Task: estimate the PBEsol result for tetragonal Al₂PAs [P4̄m2] (remark: without LO-TO splitting).
Answer: highest phonon wavenumber at q = 0 (without LO–TO splitting) 414 cm-1

Task: estimate the LDA result for Heusler ScPd₂Al (constrained to the ScPd₂Ga lattice) (remark: without LO-TO splitting).
Answer: highest phonon wavenumber at q = 0 (without LO–TO splitting) 281 cm-1

Q: What does PBEsol give for tetragonal TiNbTaAl₅ [P4/mmm] (remark: without LO-TO splitting)?
A: The highest phonon wavenumber at q = 0 (without LO–TO splitting) is 330 cm-1.

Task: estimate the PBEsol result for rock-salt SrS [Fm3̄m] (remark: without LO-TO splitting).
Answer: highest phonon wavenumber at q = 0 (without LO–TO splitting) 185 cm-1
Experimentally, SrS (Fm-3m) has a zone-centre TO phonon of 185 cm⁻¹.

Task: estimate the PBE result for rock-salt CaS [Fm3̄m] (at p = 3 GPa) (remark: without LO-TO splitting).
Answer: highest phonon wavenumber at q = 0 (without LO–TO splitting) 239 cm-1
In the lab, CaS (Fm-3m) at ambient pressure shows a highest zone-centre phonon of 229 cm⁻¹ (single crystal, infrared reflection).

Task: estimate the PBEsol result for rhombohedral Mg₃In₂ [R3̄m] (remark: without LO-TO splitting).
Answer: highest phonon wavenumber at q = 0 (without LO–TO splitting) 220 cm-1

Task: estimate the PBEsol result for trigonal SrCd₂As₂ [P3̄m1] (remark: without LO-TO splitting).
Answer: highest phonon wavenumber at q = 0 (without LO–TO splitting) 169 cm-1

Q: What does PBEsol give for AgGaTe2 [I-42d] (remark: without LO-TO splitting)?
A: The highest phonon wavenumber at q = 0 (without LO–TO splitting) is 201 cm-1.

Task: estimate the PBEsol result for cubic NaIn₂ [Fd3̄m] (remark: without LO-TO splitting).
Answer: highest phonon wavenumber at q = 0 (without LO–TO splitting) 185 cm-1

Q: What does r2SCAN give for trigonal NbMoCN [P3m1] (remark: without LO-TO splitting)?
A: The highest phonon wavenumber at q = 0 (without LO–TO splitting) is 632 cm-1.

Q: What does PBEsol give for tetragonal ScAl₂N₃ [I4̄m2] (remark: without LO-TO splitting)?
A: The highest phonon wavenumber at q = 0 (without LO–TO splitting) is 745 cm-1.

Q: What does PBEsol give for rhombohedral NaInO₂ [R3̄m] (remark: without LO-TO splitting)?
A: The highest phonon wavenumber at q = 0 (without LO–TO splitting) is 474 cm-1.